LaNa2BiS4 (space group P-1) (-3% uniaxial strain along [001], other dimensions held) was studied in MACE-MPA-0 (machine-learned potential), where its elastic strain energy equals 4.773 meV/atom and its uniaxial stress (tension positive) equals -2.167 GPa.
Ag2Se3 (space group R-3m) was studied in r2SCAN+D3(BJ), where its density equals 7.388 g/cc, its average distance from each atom to its closest neighbor equals 2.679 Å, its a-axis length equals 3.857 Å, its unit cell dimension c equals 23.69 Å and its Se-site bond length averaged over the 6 nearest neighbours equals 2.755 Å.
Within MACE-MPA-0 (machine-learned potential), Mo4CuGeC2 (space group P-6m2) is found to have an isotropic shear modulus μ (Hill approximation) of 68.70 GPa, a VRH Young's modulus of 180.4 GPa, a second-order elastic constant C11 of 272.8 GPa, a second-order elastic constant C12 of 116.1 GPa, a second-order elastic constant C13 of 127.9 GPa and a second-order elastic constant C33 of 183.5 GPa.
Within rev-vdW-DF2, LiPO2 (space group P2_1/m) is found to have a volume of 11.7 Å^3/atom.
KMn2F7 (space group Cmmm) was studied in DFT-PBEsol, where its total magnetic moment per atom equals 0.80 μB/atom.
Ta2W3Mo2 (space group R-3m) was studied in DFT (r2SCAN), where its DOS within ~0.2 eV of E_F equals 0.388 states/eV per atom, its isotropic shear modulus μ (Hill approximation) equals 119.9 GPa, its VRH Young's modulus equals 313.9 GPa, its second-order elastic constant C11 equals 432.1 GPa, its second-order elastic constant C12 equals 188.3 GPa and its second-order elastic constant C13 equals 211.4 GPa.
Ga4BP5 (space group R3m) was studied in PBEsol+D3, where its hole conductivity effective mass (directional harmonic mean) equals 0.224 m₀.
Within v2-sregTM, HfCuCd (space group P-62m) (constrained to the HfCuZn lattice) is found to have a theoretical band gap E_g of 0.00 eV.
Ba3CaTe2Se2 (space group Imm2) was studied in DFT (r2SCAN), where its volume equals 37.7 Å^3/atom.
AsS2 (space group Pa-3) was studied in MS0, where its DOS within ~0.4 eV of E_F equals 0.691 states/eV per atom.
IrNi3Cu4 (space group Cmm2) was studied in hybrid DFT (HSE06), where its theoretical band gap E_g equals 0.00 eV.
Ti9O17 (space group P-1) (+2% biaxial strain in the (010) plane) was studied in GFN1-xTB (tight binding), where its volume equals 9.6 Å^3/atom. When unstrained Ti9O17 (P-1) is measured, the volume is 10.53 Å³/atom (diffraction).
Within PET-OMat-S (machine-learned potential), Cu3SbTe4 (space group I-42m) is found to have a softest optical mode frequency at q = 0 (negative if unstable) of 46.49 cm⁻¹.
Within MGGAC, a nanosheet of Mo2S2SeTe (in-plane ε_xx = ε_yy = +1.6%) is found to have a hole conductivity effective mass (directional harmonic mean) of 3.067 m₀.
BaMgZn5P2 (space group P4/mmm) was studied in hybrid DFT (HSE06) (remark: doubtful), where its DOS within ~0.2 eV of E_F equals 0.262 states/eV per atom.
ScCuAlSn (space group Pmmm) was studied in DFT-PBEsol (remark: without LO-TO splitting), where its maximum zone-center phonon frequency (no LO-TO splitting) equals 317 cm⁻¹.
AlB2-type TaB2 (space group P6/mmm) was studied in hybrid DFT (HSE06), where its DOS within ~0.2 eV of E_F equals 0.274 states/eV per atom and its Fermi velocity averaged over the Fermi surface equals 10.56 10⁵ m/s.
Within DFT-PBEsol, Sc3In (space group Pm-3m) is found to have a theoretical band gap E_g of 0.00 eV.
NpAsS (space group P4/nmm) (+1% biaxial strain in the (001) plane) was studied in PET-OMat-S (machine-learned potential), where its elastic strain energy equals 2.864 meV/atom and its ⟨σ_∥⟩ (tension positive) equals 2.207 GPa.
Within HISS, Lu2Br5 (space group P21/m) is found to have a theoretical band gap E_g of 0.00 eV.
Within AM05, Sr2Sn3O8 (space group C2/m) is found to have a theoretical direct band gap of 2.531 eV.
Within hybrid DFT (HSE06), TaWIr3Co3 (space group Amm2) (at 20 GPa) (remark: doubtful) is found to have a volume of 12.8 Å^3/atom.
Within revTPSS, MgSc2Fe (space group P4/mmm) ((001)-plane biaxial strain: +2%) is found to have a DOS within ~0.2 eV of E_F of 0.445 states/eV per atom and a ⟨σ_∥⟩ (tension positive) of 2.875 GPa.
CaAuGa3 (space group I4mm) was studied in DFT-PBEsol, where its DOS within ~0.2 eV of E_F equals 0.349 states/eV per atom, its isotropic shear modulus μ (Hill approximation) equals 25.35 GPa, its VRH Young's modulus equals 67.90 GPa, its second-order elastic constant C11 equals 101.0 GPa, its second-order elastic constant C12 equals 32.98 GPa and its second-order elastic constant C13 equals 70.93 GPa.